SOGGA11 run on Zr2N2Te in Immm (remark: without LO-TO splitting) finished: maximum zone-center phonon frequency (no LO-TO splitting) = 628 cm⁻¹
LDA run on TiSSe, freestanding sheet, +4% uniaxial strain in its plane, at right angles to a shortest lattice vector (remark: without LO-TO splitting) finished: maximum zone-center phonon frequency (no LO-TO splitting) = 363 cm⁻¹
PBEsol run on SrCuSn2Ge in I4mm (remark: without LO-TO splitting) finished: maximum zone-center phonon frequency (no LO-TO splitting) = 222 cm⁻¹
PET-OMAD-S (machine-learned potential) run on Pd2GaPb3 in Fmm2 (remark: without LO-TO splitting) finished: maximum zone-center phonon frequency (no LO-TO splitting) = 155 cm⁻¹
PET-MAD-S 1.6 (machine-learned potential) run on NaIn3Sb2Te2 in P-4m2 (remark: without LO-TO splitting) finished: maximum zone-center phonon frequency (no LO-TO splitting) = 193 cm⁻¹
PBEsol run on TlNa2AgO2 in I4/mmm (remark: without LO-TO splitting) finished: maximum zone-center phonon frequency (no LO-TO splitting) = 479 cm⁻¹
PBEsol run on La2ZrSn2 in Immm (remark: without LO-TO splitting) finished: maximum zone-center phonon frequency (no LO-TO splitting) = 196 cm⁻¹
WC run on antiperovskite Ba3SnO, +3% uniaxial strain along [001], other dimensions held (remark: without LO-TO splitting) finished: maximum zone-center phonon frequency (no LO-TO splitting) = 185 cm⁻¹
PET-MAD-S 1.6 (machine-learned potential) run on WMo2Pt in Amm2 (remark: without LO-TO splitting) finished: maximum zone-center phonon frequency (no LO-TO splitting) = 215 cm⁻¹
PBEsol run on TaAu2 in Immm (remark: without LO-TO splitting) finished: maximum zone-center phonon frequency (no LO-TO splitting) = 159 cm⁻¹
MACE-MPA-0 (machine-learned potential) run on Co7Ni3 in C2/m (remark: without LO-TO splitting) finished: maximum zone-center phonon frequency (no LO-TO splitting) = 243 cm⁻¹
PET-OMat-S (machine-learned potential) run on Ce4Pt3AuIn2 in Amm2 (remark: without LO-TO splitting) finished: maximum zone-center phonon frequency (no LO-TO splitting) = 153 cm⁻¹
MACE-MPA-0 (machine-learned potential) run on Al2GeO2 in I4/mmm (remark: without LO-TO splitting) finished: maximum zone-center phonon frequency (no LO-TO splitting) = 688 cm⁻¹
PET-MAD-S 1.6 (machine-learned potential) run on SnPTe3 in P2_1/m (remark: without LO-TO splitting) finished: maximum zone-center phonon frequency (no LO-TO splitting) = 300 cm⁻¹
LDA run on CrVZrN3 in P3m1 (remark: without LO-TO splitting) finished: maximum zone-center phonon frequency (no LO-TO splitting) = 618 cm⁻¹
r²SCAN run on Si in C2/m (remark: without LO-TO splitting) finished: maximum zone-center phonon frequency (no LO-TO splitting) = 543 cm⁻¹ [experimental value: Si (diamond cubic, Fd-3m): highest zone-centre phonon = 520 cm⁻¹ (single crystal, micro-Raman)]
PBEsol run on YTiMoIr2 in I-4m2 (remark: without LO-TO splitting) finished: maximum zone-center phonon frequency (no LO-TO splitting) = 294 cm⁻¹
PET-MAD-S 1.6 (machine-learned potential) run on In2B2P3Sb in R3m (remark: without LO-TO splitting) finished: maximum zone-center phonon frequency (no LO-TO splitting) = 739 cm⁻¹
PBEsol run on Cs2SnF6 in Fm-3m (remark: without LO-TO splitting) finished: maximum zone-center phonon frequency (no LO-TO splitting) = 541 cm⁻¹
PBEsol run on Zr3HfO8 in Pmm2, +4.5% shear strain between [100] and [010] (remark: without LO-TO splitting) finished: maximum zone-center phonon frequency (no LO-TO splitting) = 687 cm⁻¹
CHGNet 0.3.0+D3(BJ) (machine-learned potential) run on C18H8B2N4O4 in P-1, at 3 GPa (remark: doubtful: the cell isn't fully relaxed; without LO-TO splitting) finished: maximum zone-center phonon frequency (no LO-TO splitting) = 3240 cm⁻¹
PET-OMat-S (machine-learned potential) run on NiCoSn4 in I422 (remark: without LO-TO splitting) finished: maximum zone-center phonon frequency (no LO-TO splitting) = 194 cm⁻¹
PET-OMat-S (machine-learned potential) run on La5Ag2Sn in I4/mcm (remark: without LO-TO splitting) finished: maximum zone-center phonon frequency (no LO-TO splitting) = 108 cm⁻¹
HISS run on PuSi3 in Pm-3m (remark: not the ground state; doubtful; without LO-TO splitting) finished: maximum zone-center phonon frequency (no LO-TO splitting) = 277 cm⁻¹
HSE06 run on ZrIn2Ga in I4/mmm (remark: without LO-TO splitting) finished: maximum zone-center phonon frequency (no LO-TO splitting) = 194 cm⁻¹
rVV10 run on C6H4BCl3N2Se in C2/m (remark: without LO-TO splitting) finished: maximum zone-center phonon frequency (no LO-TO splitting) = 3159 cm⁻¹
MACE-MPA-0 (machine-learned potential) run on LaZnPO in R-3m (remark: without LO-TO splitting) finished: maximum zone-center phonon frequency (no LO-TO splitting) = 394 cm⁻¹
EAM (force field) run on Cu4Al3 in C2/m (remark: without LO-TO splitting) finished: maximum zone-center phonon frequency (no LO-TO splitting) = 381 cm⁻¹
MACE-MPA-0 (machine-learned potential) run on Ni5Ge in C2/m (remark: without LO-TO splitting) finished: maximum zone-center phonon frequency (no LO-TO splitting) = 272 cm⁻¹
LDA run on rock-salt InN (remark: without LO-TO splitting) finished: maximum zone-center phonon frequency (no LO-TO splitting) = 287 cm⁻¹ [experimental value: InN (F-43m): highest zone-centre phonon = 457 cm⁻¹ (film, Raman scattering)]
PET-MAD-S 1.6 (machine-learned potential) run on ordered Cs0.75Rb0.25Br in Im-3m (remark: without LO-TO splitting) finished: maximum zone-center phonon frequency (no LO-TO splitting) = 91 cm⁻¹
PBEsol run on ordered KAl0.5Ga0.5S2 in C2 (remark: without LO-TO splitting) finished: maximum zone-center phonon frequency (no LO-TO splitting) = 484 cm⁻¹